indium(I) tetrafluoroborate (Pnma, No. 62) by WC -> calculated widest DOS gap near the Fermi level E$_{F}$ 4.271 eV, calculated E$_{LUMO}$ − E$_{HOMO}$ 4.271 eV
trigonal elemental selenium (P3$_{2}$21, No. 154), As at a substitutional site, substitution level 1/27 by mBJ -> calculated widest DOS gap near the Fermi level E$_{F}$ 0.467 eV, calculated E$_{LUMO}$ − E$_{HOMO}$ 0.000 eV [measured: undoped Se (P3121): band gap = 1.8 eV (0 K)]
M'-YTaO4 (P2/c), neutral O vacancy (4-fold site), 24-atom cell by HSE06@PBE -> calculated widest DOS gap near the Fermi level E$_{F}$ 3.135 eV, calculated E$_{LUMO}$ − E$_{HOMO}$ 2.135 eV [measured: YTaO4 (P2/c): optical gap = 5.1 eV (at an unstated temperature, from absorption and luminescence, on a powder)]
hexagonal LiO (P63/mmc), S substituting for O, 1 in 16 by HSEsol -> calculated widest DOS gap near the Fermi level E$_{F}$ 3.286 eV, calculated E$_{LUMO}$ − E$_{HOMO}$ 3.286 eV [measured: undoped LiO (P63/mmc): optical gap = 3.0 eV (powder, 295 K, UV/Vis diffuse reflectance)]
tetragonal lead titanium oxide (P4mm, No. 99) by DFT-r2SCAN -> calculated widest DOS gap near the Fermi level E$_{F}$ 2.011 eV, calculated E$_{LUMO}$ − E$_{HOMO}$ 2.011 eV
GeBi$_{2}$Te$_{4}$ (R3m, No. 160) by PBE0 -> calculated widest DOS gap near the Fermi level E$_{F}$ 1.104 eV, calculated E$_{LUMO}$ − E$_{HOMO}$ 1.104 eV [measured: GeBi2Te4 (trigonal, R-3m): band gap = 0.19 eV]
α-quartz silicon dioxide (P3$_{2}$21, No. 154), Ge substitutional on Si, substitution level 1/9 by HSE06@PBE -> calculated widest DOS gap near the Fermi level E$_{F}$ 7.219 eV, calculated E$_{LUMO}$ − E$_{HOMO}$ 7.219 eV [measured: undoped SiO2 (quartz, P3121): band gap = 9.0 eV (approximate)]
Bi$_{2}$Mg$_{2}$Ba (P$\bar{3}$m1, No. 164), Sb substitutional on Bi, substitution level 1/12 by HSE06@PBE -> calculated widest DOS gap near the Fermi level E$_{F}$ 1.172 eV, calculated E$_{LUMO}$ − E$_{HOMO}$ 1.172 eV
Be$_{2}$CsBO$_{3}$F$_{2}$ (R32, No. 155) by DFT-r2SCAN -> calculated widest DOS gap near the Fermi level E$_{F}$ 6.673 eV, calculated E$_{LUMO}$ − E$_{HOMO}$ 6.673 eV [measured: optical gap = 8.23 eV (UV absorption edge)]
BiSb3Se4Te2 (P1) by DFT-r2SCAN -> calculated widest DOS gap near the Fermi level E$_{F}$ 0.492 eV, calculated E$_{LUMO}$ − E$_{HOMO}$ 0.492 eV
Mo$_{3}$WS$_{5}$Se$_{3}$ (Pm, No. 6), neutral Se vacancy defect (next to 2 Mo and 1 W), supercell of 24 atoms by HSE06@PBE -> calculated widest DOS gap near the Fermi level E$_{F}$ 0.842 eV, calculated E$_{LUMO}$ − E$_{HOMO}$ 0.842 eV
Ga$_{2}$In$_{2}$SSe$_{3}$ (P3m1, No. 156) by DFT (LDA) -> calculated widest DOS gap near the Fermi level E$_{F}$ 0.243 eV, calculated E$_{LUMO}$ − E$_{HOMO}$ 0.243 eV
zinc-blende gallium(III) nitride, Fe substitutional on Ga, substitution level 1/16 by PBE0 -> calculated widest DOS gap near the Fermi level E$_{F}$ 3.549 eV, calculated E$_{LUMO}$ − E$_{HOMO}$ 3.549 eV, net μ$_{spin}$ per cell 5 μB, maximum local spin moment 3.741 μB [measured: undoped GaN (cubic, F-43m): band gap = 3.3 eV]
Ga$_{2}$InP$_{3}$ (P6$_{3}$mc, No. 186), neutral Ga-on-P antisite (next to 4 Ga), supercell of 36 atoms by DFT-HSE06 (remark: doubtful: the moment doesn't fit the electron count, so bands are partly filled on this k-mesh) -> calculated widest DOS gap near the Fermi level E$_{F}$ 0.526 eV, calculated E$_{LUMO}$ − E$_{HOMO}$ 0.000 eV, net μ$_{spin}$ per cell 1 μB, maximum local spin moment 0.162 μB
α-trisilicon tetranitride, Ge substitutional on N (site 2 of 4), substitution level 1/16 by DFT-HSE06 -> calculated widest DOS gap near the Fermi level E$_{F}$ 2.170 eV, calculated E$_{LUMO}$ − E$_{HOMO}$ 0.000 eV [measured: undoped Si3N4 (P31c): optical gap = 5.6 eV (powder, diffuse reflectance edge)]
Cd$_{2}$HgS$_{2}$Se (P3m1, No. 156), Cu substitutional on Cd (next to 1 S and 3 Se), substitution level 1/8 by HSE06+D3(BJ) -> calculated widest DOS gap near the Fermi level E$_{F}$ 0.878 eV, calculated E$_{LUMO}$ − E$_{HOMO}$ 0.000 eV
ordered Ga$_{0.75}$Al$_{0.25}$As (Amm2, No. 38), Bi substitutional on As (next to 4 Ga), substitution level 1/16 by LAK -> calculated widest DOS gap near the Fermi level E$_{F}$ 0.997 eV, calculated E$_{LUMO}$ − E$_{HOMO}$ 0.997 eV [measured: Ga0.75Al0.25As (alloy, F-43m): band gap = 1.81 eV (film, 300 K, direct, reflectivity)]
WCrSe4 (P-6m2) by DFT-PBE -> calculated widest DOS gap near the Fermi level E$_{F}$ 0.335 eV, calculated E$_{LUMO}$ − E$_{HOMO}$ 0.335 eV
magnesium aluminum oxide (R3m, No. 160) by DFT (LDA) -> calculated widest DOS gap near the Fermi level E$_{F}$ 4.530 eV, calculated E$_{LUMO}$ − E$_{HOMO}$ 4.530 eV
Ga3AlN2P2 (Cm), neutral H interstitial, 32-atom cell by DFT-r2SCAN -> calculated widest DOS gap near the Fermi level E$_{F}$ 0.731 eV, calculated E$_{LUMO}$ − E$_{HOMO}$ 0.000 eV
SD-Li$_{2}$PNO$_{2}$, Ge substitutional on P, substitution level 1/6 by DFT-r2SCAN -> calculated widest DOS gap near the Fermi level E$_{F}$ 5.271 eV, calculated E$_{LUMO}$ − E$_{HOMO}$ 0.459 eV
NaH$_{2}$AlCO$_{5}$ (Imma, No. 74), neutral C vacancy defect, supercell of 40 atoms by HSE06@PBE -> calculated widest DOS gap near the Fermi level E$_{F}$ 5.793 eV, calculated E$_{LUMO}$ − E$_{HOMO}$ 5.793 eV
germanium monoselenide (Pnma, No. 62), neutral Ge vacancy defect, 32-atom supercell at +2% (100) epitaxial strain by rVV10 -> calculated widest DOS gap near the Fermi level E$_{F}$ 1.064 eV, calculated E$_{LUMO}$ − E$_{HOMO}$ 0.000 eV [measured: undoped GeSe (Pnma): band gap = 1.0 eV (single crystal, optical absorption)]
BiMg$_{2}$Sb$_{3}$O$_{12}$ (Cmm2, No. 35) by PBEsol+D3(BJ) -> calculated widest DOS gap near the Fermi level E$_{F}$ 0.579 eV, calculated E$_{LUMO}$ − E$_{HOMO}$ 0.579 eV
AlGa$_{3}$In$_{4}$N$_{8}$ (P$\bar{4}$, No. 81) by HSE06@PBE -> calculated widest DOS gap near the Fermi level E$_{F}$ 1.458 eV, calculated E$_{LUMO}$ − E$_{HOMO}$ 1.458 eV
PtSn$_{2}$S$_{3}$Se$_{3}$, 2D form by HSE06@PBE -> calculated widest DOS gap near the Fermi level E$_{F}$ 1.780 eV, calculated E$_{LUMO}$ − E$_{HOMO}$ 1.780 eV
InScAl4N6 (P3m1), neutral Sc-on-Al antisite (site 3 of 4), 36-atom cell by DFT-HSE06 -> calculated widest DOS gap near the Fermi level E$_{F}$ 2.938 eV, calculated E$_{LUMO}$ − E$_{HOMO}$ 2.938 eV
strontium dichloride (Pnnm, No. 58) by DFT-PBE -> calculated widest DOS gap near the Fermi level E$_{F}$ 5.101 eV, calculated E$_{LUMO}$ − E$_{HOMO}$ 5.101 eV [measured: SrCl2 (Fm-3m): band gap = 7.5 eV]
In2Ga2AlP5 (Cm), As substituting for P (next to 1 Al and 3 Ga), 1 in 15 by HSE06@PBE -> calculated widest DOS gap near the Fermi level E$_{F}$ 2.041 eV, calculated E$_{LUMO}$ − E$_{HOMO}$ 2.041 eV
CuPt-ordered InP$_{0.5}$As$_{0.5}$, neutral In-on-P antisite, supercell of 28 atoms by DFT-HSE06 -> calculated widest DOS gap near the Fermi level E$_{F}$ 0.532 eV, calculated E$_{LUMO}$ − E$_{HOMO}$ 0.052 eV, maximum local spin moment 0.002 μB
ordered GaSe$_{0.5}$S$_{0.5}$ (P3m1, No. 156) by PBE+D3(BJ) -> calculated widest DOS gap near the Fermi level E$_{F}$ 0.993 eV, calculated E$_{LUMO}$ − E$_{HOMO}$ 0.993 eV
ordered Ga$_{0.5}$Al$_{0.5}$As (P1, No. 1), neutral Al vacancy defect (site 3 of 3), supercell of 24 atoms by DFT-HSE06 (remark: doubtful: the moment doesn't fit the electron count, so bands are partly filled on this k-mesh) -> calculated widest DOS gap near the Fermi level E$_{F}$ 0.743 eV, calculated E$_{LUMO}$ − E$_{HOMO}$ 0.000 eV, net μ$_{spin}$ per cell 0.500 μB, maximum local spin moment 0.147 μB